Q: What does PET-OMAD-S (machine-learned potential) give for rock-salt MgO?
A: The bulk modulus is 163 GPa.
In experiments on it, the bulk modulus is 160.3 GPa (periclase).

Q: What does PET-OMAD-S (machine-learned potential) give for BAl2As3 (#44)?
A: The isotropic average of the lattice thermal conductivity tensor at 300 K is 53.25 W/m·K and the isotropic average of the lattice thermal conductivity tensor at 300 K in the absence of isotopic disorder is 53.38 W/m·K.

Q: What does DFT-PBEsol give for Ca2N (R-3m)?
A: The mean atomic volume is 23.2 Å³ per atom.
As measured, Ca2N (R-3m) has a volume of 24.02 Å³/atom (298 K, diffraction).

Q: What does DFT-PBEsol give for HgZn2SSe2 (#119)?
A: The bulk modulus is 64 GPa.

Task: estimate the SCAN result for Pt2Ga3 (P-3m1).
Answer: mean atomic volume 15.9 Å³ per atom
In the lab, it shows a volume of 15.95 Å³/atom (diffraction).

Q: What does DFT-PBEsol give for zinc-blende AlAs (+2% (111) biaxial strain)?
A: The calculated bandgap is 1.21 eV.
Experiment gives unstrained AlAs (cubic, F-43m) a band gap of 2.16 eV (indirect).

Task: estimate the DFT (LDA) result for CdS (#194) (remark: doubtful: it includes the strain energy of another functional's geometry).
Answer: energy relative to zinc blende 121.3 meV atom⁻¹

Task: estimate the PET-MAD-S 1.6 (machine-learned potential) result for LiF (#225).
Answer: mean atomic volume 8.0 Å³ per atom
In the lab, it shows a volume of 8.17 Å³/atom (diffraction).